Simulation summary

TiSi2-type TiGe2 by GAM => volume 15.2 Å³ per atom [observed: volume 15.97 Å³/atom (diffraction)]
monoclinic ordered CaPdRuSi0.5Ge1.5 (C2) by DFT-PBEsol => volume 17.5 Å³ per atom
tetragonal BaGaGeF (P4/nmm) by HSE03 => volume 22.4 Å³ per atom
monoclinic ordered Ga0.25Al0.75N (Cm), -1.5% biaxial strain in the (001) plane by DFT-PBEsol => volume 10.5 Å³ per atom
tetragonal ordered Ga0.5Al0.5Bi (I-42d) by DFT-PBEsol => volume 31.9 Å³ per atom
orthorhombic Cu3Si (Cmmm) by r2SCAN+SOC => volume 11.7 Å³ per atom
orthorhombic Mg2SiO4 (Fddd) by DFT-r2SCAN => volume 10.4 Å³ per atom [observed: Mg2SiO4 (Pnma): volume 10.36 Å³/atom (295 K, diffraction)]
tetragonal LaMnRuP2 (I-4m2) by DFT-HSE06 => volume 16.4 Å³ per atom
monoclinic In2GaAsPSb (Cm) by PET-MAD-S 1.6 (machine-learned potential) => volume 27.4 Å³ per atom
triclinic PdSe2Cl6 (P-1), at 4 GPa by r2SCAN+D3(BJ)-ATM => volume 22.7 Å³ per atom [observed: PdSe2Cl6 (C2/c) at ambient pressure: volume 26.91 Å³/atom (diffraction)]
cubic CaGeF6 (Fm-3m), at 4 GPa by SG4 => volume 15.8 Å³ per atom
monoclinic Gd3GaO6 (Cm) by SevenNet-0 (machine-learned potential) => volume 15.7 Å³ per atom [observed: Gd3GaO6 (Cmc21): volume 13.90 Å³/atom (293 K, diffraction)]
tetragonal HfPdCuGe2 (I-4m2) by DFT-HSE06 => volume 16.0 Å³ per atom
tetragonal CsAgPo (P4/nmm), +1% biaxial strain in the (001) plane by DFT-r2SCAN => volume 39.0 Å³ per atom
hexagonal K3P (P6_3/mmc) by DFT-PBEsol => volume 34.3 Å³ per atom
Ni2InSb (P-6m2) by TM => volume 16.7 Å³ per atom